{"formula": "AsSb5", "sg": "No. 8", "case": "ε_biax = -2.4% in the (001) plane", "xc": "rev-vdW-DF2", "theoretical band-gap energy [eV]": 0.00}
{"formula": "Rb2CoF6", "sg": "No. 225", "case": "under uniaxial strain of -2.4% in the [001] direction", "xc": "PBEsol", "theoretical band-gap energy [eV]": 0.00}
{"formula": "Ba2Ir3O8", "sg": "No. 12", "case": "+2.4% biaxial strain in (001), no Poisson relaxation", "xc": "EV93", "theoretical band-gap energy [eV]": 0.00}
{"formula": "UAl3", "sg": "Pm-3m", "xc": "HSE06", "remark": "not the ground state", "theoretical band-gap energy [eV]": 0.00, "measured": "band gap 0 eV (a metal, no gap)"}
{"formula": "ZnGaAlS4", "sg": "I-4", "case": "at 0.5 GPa", "xc": "GLLB-SC", "theoretical band-gap energy [eV]": 4.87}
{"formula": "Sn3Mg2Se2Te3", "sg": "No. 71", "xc": "r2SCAN+rVV10", "theoretical band-gap energy [eV]": 0.45}
{"formula": "In2CN2O2", "sg": "No. 194", "xc": "DD-r2SCANH", "theoretical band-gap energy [eV]": 3.99}
{"formula": "C6H6In2F2O4", "sg": "No. 2", "case": "at 1 gigapascals", "xc": "HSE06+D3", "theoretical band-gap energy [eV]": 4.38}
{"formula": "zinc blende beryllium sulfide", "sg": "No. 216", "case": "+2% biaxial strain in (001), no Poisson relaxation", "xc": "HSE06", "theoretical band-gap energy [eV]": 3.99, "measured": "unstrained BeS (F-43m): band gap 5.5 eV"}
{"formula": "Ca2HfTiO6", "sg": "No. 87", "case": "at 6 gigapascals", "xc": "GW (G₀W₀@r2SCAN)", "theoretical band-gap energy [eV]": 4.99}
{"formula": "BaAg2GeSe4", "sg": "I-42m", "case": "on the lattice of BaAg2SiSe4", "xc": "M06-SX", "theoretical band-gap energy [eV]": 1.18, "measured": "unstrained BaAg2GeSe4 (orthorhombic, I222): band gap 1.57 eV"}
{"formula": "NbTiMoS6", "sg": "P3m1", "case": "+1% biaxial strain in the (0001) plane", "xc": "r2SCAN+D3(BJ)", "theoretical band-gap energy [eV]": 0.00}